First-principles data

HgCd2Te3(010) surface (Cc, no. 9)
functional: HSE06, as a correction to r²SCAN+rVV10
ionization energy I from DFT-HSE06: 5.54 eV
electron affinity χ calculated with HSE06: 4.42 eV

BaGd2NiO5 (Immm)
functional: r²SCAN+U
largest site-resolved magnetic moment: 6.86 μB
spontaneous magnetization: 0.00 T
ferromagnetic stabilization energy relative to the lowest competing magnetic order: -22 meV per magnetic atom

ordered Cd0.2Zn0.8S (P3m1, no. 156)
functional: HSE06+D3
calculated energy gap: 2.66 eV
experiment: Cd0.2Zn0.8S (alloy, F-43m): band gap 3.25 eV (film, 190 nm, optical absorption)

ScGe3 (Cmcm, no. 63)
functional: r²SCAN+rVV10
heat of formation: -0.42 eV atom⁻¹

Hf2SnN MAX phase (P63/mmc)
functional: r²SCAN
density: 12.24 g/cm³
signed distance to the hull of all other phases (positive above): 65 meV per atom
cohesive energy (E_coh): 6.28 eV atom⁻¹
density of states at the Fermi level: 0.37 per eV per atom

Sc3SnB (Pm-3m)
functional: r²SCAN
V/N: 20.1 Å³ per atom
experiment: volume 19.10 Å³/atom (diffraction)

La3In4Ge (I4/mcm, no. 140)
functional: r²SCAN+rVV10
magnetic moment per atom: 0.00 Bohr magnetons per atom

ScNi3Zn9(001) surface (C2/m, no. 12), no spin
functional: r²SCAN
E_surf: 1.32 J/m2

Ce2Ni12P7 (P-6, no. 174)
functional: r²SCAN
density: 7.61 g/cm³
signed distance to the hull of all other phases (positive above): 28 meV per atom
cohesive energy (E_coh): 4.94 eV atom⁻¹
density of states at the Fermi level: 0.66 per eV per atom

MgHfN2 (I41/amd, no. 141), substitutional Li on the Mg site (Li_Mg)
functional: a hydrogen-like model (on r²SCAN's band mass)
remark: a hydrogen-like estimate
depth of the defect's deepest level from the nearer band edge: 0.00 eV
defect acceptor level above the valence band edge: 0.00 eV

Al2WO6 (P-31m, no. 162)
functional: r²SCAN
bulk elastic modulus: 270 GPa

In4Sn3O12 (P-1, no. 2)
functional: HSE06
calculated lowest direct bandgap: 2.86 eV
calculated band gap with SOC: 2.83 eV
density: 7.27 g/cm³
signed distance to the hull of all other phases (positive above): 46 meV per atom
experiment: In4Sn3O12 (R-3): optical gap 3.5 eV (rough estimate from transmission spectrum, degenerate n-type sputtered film, optical transmission); In4Sn3O12 (rhombohedral, fluorite-related, R-3): density 7.3 g/cm³ (theoretical (X-ray) density)